First-principles data

Formula & Space group & Case & Functional & Remark & Result & experiment \\
\hline
(NO$_2$)NbF$_6$ & No. 65 & - & r2SCAN+rVV10 & - & calculated smallest direct band-gap energy E$_g$,dir 4.40 eV & - \\
BaPt$_5$Si$_{12}$ & No. 12 & - & r2SCAN & - & elongation of the equilibrium crystal habit 1.03; flatness of the crystal's equilibrium form 1.13; percentage area of the main crystallographic form in the equilibrium habit 15 %; average surface energy of the equilibrium crystal shape 1.14 J m-2; energy of formation of a 5 nm nanocrystal -0.356 eV atom⁻¹; Wulff shape sphericity Ψ 0.95 & - \\
AuCu3-type ScIn3 & Pm-3m & (111) surface & RPBE & - & E$_{ads}$(N) from RPBE 0.31 eV & - \\
Ag$_{16}$HfSn$_7$Te$_{16}$Se$_8$ & No. 6 & - & HSE06 & - & calculated energy band gap 0.6 eV & - \\
Cu4ZrTe4 & I-42m & - & r2SCAN & another defect is cheaper & lowest antisite pair formation energy 2.27 eV & - \\
Ti$_5$Al$_3$ & No. 140 & - & r2SCAN & - & net magnetic moment μ 0.0 μB per atom & - \\
Sb$_2$SiTe$_4$ & No. 166 & interstitial N (N$_\text{i}$) & the study of a defect (r2SCAN+rVV10, against HSE06's band edges) & - & E$_{form}$ (mid-gap Fermi level, growth conditions favoring the defect) 3.09 eV; interstitial E$_f$ at E$_F$ = E$_g$/2 (elemental chemical potential) 0.77 eV & - \\
CaFe2O4 & Cmcm & - & r2SCAN+U & - & calculated density 4.78 g/cm^3; energy relative to the most stable decomposition products 21 meV atom⁻¹ & CaFe2O4 (Pnma): density = 4.68 g/cm³ \\
LiMgAlSe3 & Cc & - & r2SCAN & - & G-modulus 18 GPa; modulus of elasticity 48 GPa & - \\
Ni$_4$ZnGa$_3$ & No. 146 & - & r2SCAN & - & average vacancy-set energy 1.05 eV & - \\
LiAc$_2$TaO$_6$ & No. 14 & - & r2SCAN & - & net magnetic moment μ 0.0 μB per atom & - \\
(21$\bar{3}$0) Ta$_2$Mn$_3$Ru surface & No. 194 & - & r2SCAN & - & specific surface energy 2.6 J m-2 & - \\
MnRuAs4 & P21212 & - & r2SCAN & - & calculated density 7.25 g/cm^3; energy relative to the most stable decomposition products 24 meV atom⁻¹; energy of cohesion 3.84 eV atom⁻¹ & - \\
NaYSn$_2$O$_6$ & No. 14 & without spin polarization & r2SCAN+U & - & E$_{form}$ -2.3 eV atom⁻¹ & - \\
ordered ZnGe$_{0.5}$Si$_{0.5}$P$_2$ & No. 82 & Li dopant on a Zn site (Li$_\text{Zn}$) & a hydrogen-like model (on r2SCAN's band mass) & a hydrogen-like estimate & depth of the deepest CTL from the closest band edge 0.04 eV; energy of the defect's acceptor level (E$_{VBM}$ = 0) 0.04 eV & - \\
LiLa(CN$_2$)$_2$ & No. 11 & - & r2SCAN & - & calculated density 3.67 g/cm^3; energy relative to the most stable decomposition products -4 meV atom⁻¹; energy of cohesion 5.86 eV atom⁻¹ & - \\
(101) ZrNbGe surface & No. 62 & - & r2SCAN & - & specific surface energy 2.1 J m-2 & - \\
CoGe2 & Cmce & compare: mixture & LDA & - & DFT-LDA atomic volume 13.63 Å3/atom; LDA-calculated formation enthalpy ΔH$_f$ at 0 K -0.259 eV atom⁻¹ & - \\
(011)-oriented Ag$_{6}$NdZn$_{6}$ surface & Immm & - & RPBE & on the Zn side of (011) & dissociative adsorption barrier of gas-phase O$_2$ (RPBE) 0.00 eV & - \\
ZnIn$_2$SnO$_6$ & No. 73 & - & HSE06 & - & net magnetic moment μ 0.0 μB per atom & - \\
CaGdAlO4 & I4mm & - & a search for hops corrected in HSE06 (with a learned potential, which alone relaxed some or all structures) & - & HSE06 diffusion barrier for interstitial copper along the most favourable path 0.758 eV & - \\
(11$\bar{2}$3) Ti$_2$FeCoSb$_2$ surface & No. 160 & - & r2SCAN & - & specific surface energy 1.8 J m-2 & - \\
(123) ordered Mg$_{1.5}$Zn$_{1.5}$Ga$_4$ surface & No. 71 & slab: large & r2SCAN & - & r²SCAN adsorption energy of H -0.105 eV & - \\
Bi2Te3 & Pnma & - & HSE06+D3 & - & calculated energy band gap 0.7 eV & Bi2Te3 (rhombohedral, R-3m): band gap = 0.14 eV (ceramic, 300 K, FTIR optical absorption) \\